First-principles data

Ti4TaIr (C2/m)
functional: r2SCAN meta-GGA
volume: 16.3 Å³ per atom

CeZn2Al2 (I4/mmm)
functional: r2SCAN meta-GGA
volume: 19.1 Å³ per atom

Sr5In3 (I4/mcm)
functional: revTPSS
volume: 38.9 Å³ per atom
measured: volume 39.25 Å³/atom (diffraction)

cobaltous thiocyanate (C2/m)
functional: r2SCAN+U
volume: 17.4 Å³ per atom
measured: volume 16.55 Å³/atom (2 K, diffraction)

ScIn23Al8P32 (P-42m)
functional: r2SCANh
volume: 24.2 Å³ per atom

Zr2Rh6H (Fm-3m)
functional: r2SCAN meta-GGA
volume: 13.7 Å³ per atom

Ca2NbO4 (Pbam)
functional: r2SCAN+rVV10
volume: 12.7 Å³ per atom

Cr5Si (P-3m1)
functional: r2SCAN meta-GGA
volume: 12.1 Å³ per atom

Hf2VFeAl2 (Amm2)
functional: r2SCAN meta-GGA
volume: 16.3 Å³ per atom

YCuSn (P63mc)
functional: r2SCAN meta-GGA
volume: 21.5 Å³ per atom

Ga7Re(BF4)8 (P1)
functional: r2SCAN meta-GGA
volume: 14.3 Å³ per atom

GdZrP (I4/mmm)
functional: r2SCAN meta-GGA
volume: 21.3 Å³ per atom